DSH gives W substituting for Mg in Mg2Si in Fm-3m (1 in 32) (remark: doubtful: the moment doesn't fit the electron count, so bands are partly filled on this k-mesh) a computed E_LUMO − E_HOMO of 0.000 eV, a total spin magnetic moment of the cell of 0.750 μB and a maximum local spin moment of 0.725 μB.

hybrid DFT (HSE06) predicts that Rh3Pt intermetallic in No. 221 has a N(E) within ~0.4 eV of E_F of 1.058 states/eV per atom.

WC gives Y substituting for Sr in SrMgPt2Zn in I-4m2 (1 in 5) a N(E) within ~0.4 eV of E_F of 0.372 states/eV per atom.

Experiment gives PuSb (Fm-3m) a formation enthalpy of -150 kJ/mol (298 K). DFT (PBEsol) predicts that plutonium antimonide (PuSb) in No. 225 has an E_f of -0.71 eV/atom.

DFT (r2SCAN) predicts that a neutral vacancy on the Te sublattice (site 2 of 4) in Hf2ZrSe2Te4 in No. 156 (relative to the pure elements, supercell of 36 atoms) (remark: doubtful: it includes the strain energy of another functional's geometry) has a formation enthalpy of 3.35 eV.

As measured, NbNi2Al (Fm-3m) has a band gap of 0 eV (a metal, no gap). DFT (r2SCAN) gives NbNi2Al intermetallic in No. 194 a computed E_gap of 0.00 eV.

Experiment gives undoped MgSiO3 (enstatite, Pbca) a band gap of 8.8 eV (300 K, normal-incidence specular reflectance). hybrid DFT (HSE06) gives Ga substituting for Si in magnesium metasilicate post-perovskite in No. 63 (1 in every 6 substituted) a computed widest gap in the density of states around E_F of 5.896 eV, a computed E_LUMO − E_HOMO of 0.000 eV, a total spin magnetic moment of the cell of 1 μB and a maximum local spin moment of 0.120 μB.

PBEsol+SOC predicts that CdFeC2O6 in R-3 has a maximum local spin moment of 3.592 μB and a highest atom-resolved orbital moment m_L in absolute value of 0.391 μB.

hybrid DFT (HSE06) predicts that a neutral Si-on-Ge antisite (site 1 of 2) in GeSi5 in R3 (48-atom cell) has a computed widest gap in the density of states around E_F of 0.937 eV and a computed E_LUMO − E_HOMO of 0.937 eV.

DFT (LDA) gives the (11-20) facet of molybdenum manganese gallium carbide MoMnGaC in No. 164 (7.4-Å-thick slab) a workfunction of 4.21 eV.

DFT (r2SCAN) predicts that Cs3Rb2CuBi2 intermetallic in No. 166 (remark: doubtful) has a reciprocal of the direction-averaged inverse hole effective mass of 1.145 m_e.

DFT (PBEsol) predicts that the nickel gallium fluoride NiGaF6 in No. 148 (remark: doubtful) has an E_f of -2.04 eV/atom.

DFT (r2SCAN) predicts that the neptunium sulfide NpS2 in No. 129 has a N(E) within ~0.4 eV of E_F of 0.803 states/eV per atom, an electron spin polarization in an energy window around E_F of 77.12 % and a maximum local spin moment of 3.579 μB.

DFT (r2SCAN) predicts that Rh3Al2Pt22 intermetallic in No. 1 (short dopant–dopant distance) has a N(E) within ~0.4 eV of E_F of 1.142 states/eV per atom.

DFT (r2SCAN) predicts that N substituting for O (site 1 of 3) in Mn3TeO8 in No. 12 (with 12.5% nitrogen) (remark: not the ground state) has a N(E) within ~0.4 eV of E_F of 0.114 states/eV per atom, an electron spin polarization in an energy window around E_F of 91.72 %, a total spin magnetic moment of the cell of 10 μB and a maximum local spin moment of 3.297 μB.

SevenNet-l3i5 (machine-learned potential) gives a neutral Se interstitial in Rb2SeF4Br2 in No. 139 (relative to the pure elements, supercell of 36 atoms) a formation enthalpy of 0.77 eV.

HISS predicts that a freestanding sheet of indium zirconium iodide In2ZrI6 in No. 148 (thickness 1 layer) has a computed E_gap of 2.23 eV.

hybrid DFT (HSE06) predicts that the (110) facet of Pd3CuGa2 intermetallic in No. 123 (8.9-Å-thick slab) has a workfunction of 4.77 eV.

DFT (r2SCAN) gives a neutral Ti-on-Mo antisite defect in Ti4Mo intermetallic in No. 2 (simulation box of 30 atoms) a N(E) within ~0.4 eV of E_F of 1.308 states/eV per atom.

DFT (PBEsol) predicts that the scandium vanadium aluminum oxide Sc2VAlO6 in No. 146 has a N(E) within ~0.4 eV of E_F of 0.376 states/eV per atom, an electron spin polarization in an energy window around E_F of 99.99 % and a maximum local spin moment of 1.492 μB.

HISS gives the (100) facet of Li2MnTeO6 in No. 5 (7.1-Å-thick slab) a magnetic moment of 0.30 Bohr magnetons per atom.

DFT (PBEsol) predicts that the (010) surface of CdGeN2 in Pna21 (13.7 Å film) has an ionization potential (IP) of 5.87 eV.

PET-MAD-S 1.6 (machine-learned potential) predicts that S substituting for N in titanium tungsten nitride TiWN in No. 109 (1 in every 10 substituted) has a substitution energy E_sub of 3.20 eV.

hybrid DFT (HSE06) gives the (010) facet of Li3SbNi2O6 in No. 12 (13.4-Å-thick slab) a surface energy of 1.23 J/m².

PET-MAD-S 1.6+D3(BJ) (machine-learned potential) predicts that a neutral S vacancy (next to 1 Sn and 2 Ti) in HfTiSnS6 in Cm (27-atom cell, from the pure elements) has a formation enthalpy of 1.90 eV.

DFT (r2SCAN) gives Ga substituting for Zn (site 6 of 6) in CdZn3S2Te2 in Cm (1 in 12) a substitution energy E_sub of 1.12 eV.

DFT (r2SCAN) gives a (110) film of Ba3Ca (about 14 Å thick, with Sr for the outermost Ba) a workfunction of 2.55 eV.

PET-OMat-S (machine-learned potential) gives Zr2AuC in Cmcm (remark: without LO-TO splitting) a maximum zone-center phonon frequency (no LO-TO splitting) of 555 cm-1.

PBEsol+SOC predicts that the (100) surface of GdIr2Si2 in I4/mmm (4.0 Å film) (remark: not the ground state) has a surface energy of 2.22 J/m².

DFT (PBEsol) predicts that the (11-20) facet of magnesium lutetium aluminum oxide MgLuAlO4 in No. 160 (6.7-Å-thick slab) has an ionization potential (IP) of 5.57 eV.

vdW-DF-cx predicts that the (100) surface of Ta3Mo in Pmma (11.5 Å film) has a workfunction of 4.39 eV.

DFT (PBEsol) gives a neutral vacancy on the Zr sublattice in ordered Zr0.5Ti0.5Sb in No. 4 (relative to the pure elements, supercell of 32 atoms) a formation enthalpy of 2.68 eV.